[mBEEF] SnGe2Te3 (P3m1), neutral Ge vacancy (site 2 of 2), 24-atom cell: theoretical widest band gap in the vicinity of the Fermi level = 0.521 eV, theoretical E_LUMO − E_HOMO = 0.000 eV
[HSE06] monoclinic NbInO4, Pb_Nb defect, 1 in 4: theoretical widest band gap in the vicinity of the Fermi level = 3.498 eV, theoretical E_LUMO − E_HOMO = 0.000 eV, total spin magnetic moment of the cell = 1 μ_B, maximum site-projected spin moment = 0.240 μ_B
[r²SCAN] Ag2BeGeS4 (I-4, tetragonal): theoretical widest band gap in the vicinity of the Fermi level = 1.963 eV, theoretical E_LUMO − E_HOMO = 1.963 eV
[vdW-DF-cx] ScLa3O6 (Amm2, orthorhombic), F_O defect (next to 2 Sc), 1 in 18: theoretical widest band gap in the vicinity of the Fermi level = 3.437 eV, theoretical E_LUMO − E_HOMO = 0.047 eV
[HSE06] ilmenite-type ZnSiO3 (R-3), In substituting for Zn, 1 in 8: theoretical widest band gap in the vicinity of the Fermi level = 4.817 eV, theoretical E_LUMO − E_HOMO = 0.000 eV
[PBEsol] NiPt2Ti3Si3 (Imm2, orthorhombic): theoretical widest band gap in the vicinity of the Fermi level = 0.870 eV, theoretical E_LUMO − E_HOMO = 0.870 eV
[PBEsol] Cd4Mg2S5Se (Cm, monoclinic), V_S⁰ defect (site 3 of 5), 36-atom cell: theoretical widest band gap in the vicinity of the Fermi level = 1.867 eV, theoretical E_LUMO − E_HOMO = 1.867 eV
[HISS] double perovskite TaAlSr2O6 (Fm-3m, cubic), Nb_Ta defect, 1 in 4: theoretical widest band gap in the vicinity of the Fermi level = 5.782 eV, theoretical E_LUMO − E_HOMO = 5.782 eV
[r²SCAN] CuAg2FrSe2 (C2/m, monoclinic): theoretical widest band gap in the vicinity of the Fermi level = 1.996 eV, theoretical E_LUMO − E_HOMO = 1.996 eV
[CAM-B3LYP] Al2InSb3 (Pm, monoclinic), In_Al⁰ defect (site 1 of 4), 48-atom cell: theoretical widest band gap in the vicinity of the Fermi level = 3.909 eV, theoretical E_LUMO − E_HOMO = 3.909 eV
[HSE06] Zn4P6N12Se (I-43m, cubic), As_N defect, 1 in 24: theoretical widest band gap in the vicinity of the Fermi level = 4.203 eV, theoretical E_LUMO − E_HOMO = 4.203 eV
[HSE06] ordered Sn0.25Si0.25Ge0.5 (Pmm2, orthorhombic): theoretical widest band gap in the vicinity of the Fermi level = 0.334 eV, theoretical E_LUMO − E_HOMO = 0.334 eV
[B3PW91] pyrochlore In2Si2O7, Ge_Si defect, 1 in 8: theoretical widest band gap in the vicinity of the Fermi level = 3.871 eV, theoretical E_LUMO − E_HOMO = 3.871 eV
[HSE06] TaKO3 (C2/m, monoclinic): theoretical widest band gap in the vicinity of the Fermi level = 5.729 eV, theoretical E_LUMO − E_HOMO = 5.729 eV; vs experiment: TaKO3 (perovskite, Pm-3m): band gap 3.6 eV
[HSE06] ZrGeO4 (I41/a, tetragonal), Ca_Zr defect, 1 in 4: theoretical widest band gap in the vicinity of the Fermi level = 4.626 eV, theoretical E_LUMO − E_HOMO = 0.000 eV, total spin magnetic moment of the cell = 2 μ_B, maximum site-projected spin moment = 0.301 μ_B
[PBEsol] Rb2SeF4Br2 (I4/mmm, tetragonal), V_Se⁰ defect, 36-atom cell: theoretical widest band gap in the vicinity of the Fermi level = 1.531 eV, theoretical E_LUMO − E_HOMO = 1.531 eV
[HSE06] HfY2MgO6 (R3, rhombohedral), V_Y⁰ defect (site 2 of 2), 40-atom cell: theoretical widest band gap in the vicinity of the Fermi level = 4.153 eV, theoretical E_LUMO − E_HOMO = 1.774 eV, total spin magnetic moment of the cell = 3 μ_B, maximum site-projected spin moment = 0.726 μ_B
[DD-RSH-CAM] Lu2Si2O7 (P41212, tetragonal): theoretical widest band gap in the vicinity of the Fermi level = 8.994 eV, theoretical E_LUMO − E_HOMO = 8.994 eV; vs experiment: Lu2Si2O7 (C2/m): optical gap 7.15 eV (10 K, exciton peak in synchrotron VUV luminescence excitation)
[HSE06] monoclinic La2SiO5, vanadium at the Si position, 1 in 4: theoretical widest band gap in the vicinity of the Fermi level = 2.981 eV, theoretical E_LUMO − E_HOMO = 2.981 eV, total spin magnetic moment of the cell = 1 μ_B, maximum site-projected spin moment = 0.743 μ_B; vs experiment: La2SiO5 (P21/c): optical gap 4.94 eV (undoped, indirect Tauc plot, diffuse reflectance)
[LDA] ullmannite-type IrSbSe (P213), Ru substituting for Ir, 1 in 8: theoretical widest band gap in the vicinity of the Fermi level = 1.024 eV, theoretical E_LUMO − E_HOMO = 0.000 eV
[HSE06] Cr3KO8 (P-1, triclinic), V_O⁰ defect (site 2 of 3), 36-atom cell: theoretical widest band gap in the vicinity of the Fermi level = 1.925 eV, theoretical E_LUMO − E_HOMO = 1.925 eV, total spin magnetic moment of the cell = 11 μ_B, maximum site-projected spin moment = 2.514 μ_B
[HSE06] ordered Si3.5Ge1.5C2 (R3, rhombohedral): theoretical widest band gap in the vicinity of the Fermi level = 1.201 eV, theoretical E_LUMO − E_HOMO = 1.201 eV
[GW (G0W0 from r2SCAN)] ordered Cd0.25Hg0.5Zn0.25Te (P-4m2, tetragonal), Hg_Zn⁰ defect, 32-atom cell: theoretical widest band gap in the vicinity of the Fermi level = 0.543 eV, theoretical E_LUMO − E_HOMO = 0.543 eV
[HSE03] Fr2PtCl6 (Fm-3m), Se substituting for Cl, 1 in 24 (remark: doubtful): theoretical widest band gap in the vicinity of the Fermi level = 1.259 eV
[HSE06] wurtzite InP: theoretical widest band gap in the vicinity of the Fermi level = 1.564 eV, theoretical E_LUMO − E_HOMO = 1.564 eV; vs experiment: InP (P63mc): band gap 1.42 eV (nanostructure, 300 K, photoluminescence)
[HSE06] B20 RuGe (P213, cubic): theoretical widest band gap in the vicinity of the Fermi level = 0.629 eV, theoretical E_LUMO − E_HOMO = 0.629 eV; vs experiment: band gap 0.15 eV (B20 cubic, ceramic, electrical resistivity)
[LDA+SOC] delafossite CuGaO2 (R-3m), Al substituting for Ga, 25% Al: theoretical widest band gap in the vicinity of the Fermi level = 1.210 eV, theoretical E_LUMO − E_HOMO = 1.210 eV; vs experiment: undoped CuGaO2 (R-3m): band gap 2.55 eV (powder, optical absorption)
[r²SCAN] ordered AlP0.25As0.75 (P3m1, trigonal): theoretical widest band gap in the vicinity of the Fermi level = 2.047 eV, theoretical E_LUMO − E_HOMO = 2.047 eV
[r2SCAN+D3(BJ)] SnZnGe2O7 (C2, monoclinic), Zn_Ge⁰ defect, 33-atom cell (remark: doubtful): theoretical widest band gap in the vicinity of the Fermi level = 2.271 eV
[LC-ωPBE] rock-salt AlN: theoretical widest band gap in the vicinity of the Fermi level = 11.95 eV, theoretical E_LUMO − E_HOMO = 11.95 eV; vs experiment: AlN (P63mc): band gap 6.1 eV
[PBEsol] InAgFr2Cl6 (Fm-3m, cubic): theoretical widest band gap in the vicinity of the Fermi level = 0.800 eV, theoretical E_LUMO − E_HOMO = 0.800 eV
[HSE06] chalcopyrite ZnSiAs2 (I-42d, tetragonal), Ir_Si defect, 1 in 8 (remark: doubtful): theoretical widest band gap in the vicinity of the Fermi level = 0.421 eV, total spin magnetic moment of the cell = 1 μ_B, maximum site-projected spin moment = 0.468 μ_B; vs experiment: undoped ZnSiAs2 (chalcopyrite, I-42d): band gap 1.7 eV (298 K)